First-principles data

Within PBE+D3(BJ), an As dopant on a S site ($\mathrm{As_{S}}$) (site 2 of 2) in ordered InSe$_{0.5}$S$_{0.5}$ in R3m, No. 160 (1 out of 8) is found to have a cell parameter a of 3.993 Å, a cell parameter along the c axis of 48.28 Å, a mean dopant-site bond length (CN = 3) of 2.605 Å and a ΔV$_{atom}$/V$_{atom}$ of 0.167 %.
Within rev-vdW-DF2, SnPbSe$_{3}$ in R3m, No. 160 is found to have a cell parameter a of 4.039 Å, a cell parameter along the c axis of 28.92 Å, a density of 6.862 g/cm^3, a mean nearest-neighbour (NN) spacing of 2.815 Å and a mean layer spacing of 9.639 Å.
Within PBE+D3(BJ), ordered Sb$_{2}$Se$_{0.5}$Te$_{2.5}$ in Cm, No. 8 is found to have a cell parameter a of 19.89 Å, a b-axis length of 4.230 Å, a cell parameter along the c axis of 7.327 Å, a density of 6.535 g/cm^3, a mean nearest-neighbour (NN) spacing of 2.967 Å and an angle between the a and c axes of the conventional cell of 97.05 degrees.
Within PBEsol, Nb$_{2}$LiNaO$_{6}$ in R3, No. 146 is found to have a cell parameter a of 5.273 Å, a cell parameter along the c axis of 14.82 Å, a density of 4.352 g/cm^3, a mean nearest-neighbour (NN) spacing of 1.962 Å and an avg. distance from Nb to its 3 NNs of 1.890 Å.
Within PBEsol, AlGa$_{6}$As$_{7}$ in Cm, No. 8 is found to have a cell parameter a of 6.940 Å, a b-axis length of 4.007 Å and a cell parameter along the c axis of 23.00 Å.
An Al dopant on a W site ($\mathrm{Al_{W}}$) in WTaS$_{4}$ in P$\bar{6}$m2, No. 187 (1 out of 4) was studied in rev-vdW-DF2, where its cell parameter a equals 3.279 Å, its cell parameter along the c axis equals 12.20 Å, its mean dopant-site bond length (CN = 6) equals 2.441 Å and its ΔV$_{atom}$/V$_{atom}$ equals 1.535 %.
ordered Mg$_{0.5}$Zn$_{0.5}$O in P3m1, No. 156 was studied in PBEsol, where its cell parameter a equals 3.263 Å and its cell parameter along the c axis equals 15.40 Å.
An In dopant on a Sn site ($\mathrm{In_{Sn}}$) in Hf$_{2}$CSn MAX phase (1 out of 8) was studied in r²SCAN, where its cell parameter a equals 3.328 Å, its cell parameter along the c axis equals 14.43 Å, its mean dopant-site bond length (CN = 12) equals 3.203 Å and its ΔV$_{atom}$/V$_{atom}$ equals 0.120 %.
ordered Hf$_{0.5}$Ti$_{0.5}$O$_{2}$ in P2$_{1}$2$_{1}$2, No. 18 was studied in PBEsol, where its cell parameter a equals 4.693 Å, its b-axis length equals 5.062 Å and its cell parameter along the c axis equals 5.608 Å.
When Zr2CS (P63/mmc) is measured, a = 3.4, c = 12.11 Å (hexagonal). Zr$_{2}$CS MAX phase was studied in PBEsol, where its cell parameter a equals 3.388 Å and its cell parameter along the c axis equals 12.11 Å.
A P dopant on a S site ($\mathrm{P_{S}}$) in ordered HfS$_{0.5}$Se$_{1.5}$ in P$\bar{3}$m1, No. 164 (1 out of 6) was studied in r2SCAN+D3(BJ), where its cell parameter a equals 7.404 Å, its cell parameter along the c axis equals 6.115 Å, its mean dopant-site bond length (CN = 3) equals 2.525 Å and its ΔV$_{atom}$/V$_{atom}$ equals -0.941 %.
GaAl2As3 in Imm2 was studied in PBEsol, where its cell parameter a equals 4.026 Å, its b-axis length equals 12.06 Å and its cell parameter along the c axis equals 5.680 Å.
Within PBEsol, a S dopant on a Se site ($\mathrm{S_{Se}}$) in ZrSiSe in P4/nmm, No. 129 (1 out of 8) is found to have a cell parameter a of 3.581 Å, a cell parameter along the c axis of 8.321 Å, a mean dopant-site bond length (CN = 4) of 2.661 Å and a ΔV$_{atom}$/V$_{atom}$ of -0.915 %.
In the lab, ZrSiO4 (I41/amd) shows a = 6.605, c = 5.998 Å (synchrotron powder X-ray diffraction). Within PBEsol, ZrSiO4 in I41/amd is found to have a cell parameter a of 6.618 Å and a cell parameter along the c axis of 5.986 Å.
Within PBEsol, a N dopant on an O site ($\mathrm{N_{O}}$) (next to 1 Ir) in IrLaKO$_{4}$ in I4mm, No. 107 (x_N = 5%) is found to have a cell parameter a of 3.906 Å, a cell parameter along the c axis of 12.53 Å, an average distance from the impurity site to its closest neighbour of 1.946 Å and a ΔV$_{atom}$/V$_{atom}$ of 0.123 %.
As measured, CuGaO2 (R-3m) has a density of 6.034 g/cm³ (X-ray). 2H-CuGaO2 in P63/mmc was studied in PBE, where its cell parameter a equals 3.022 Å, its cell parameter along the c axis equals 11.57 Å, its density equals 6.001 g/cm^3, its mean nearest-neighbour (NN) spacing equals 1.910 Å and its minimum interatomic distance equals 1.873 Å.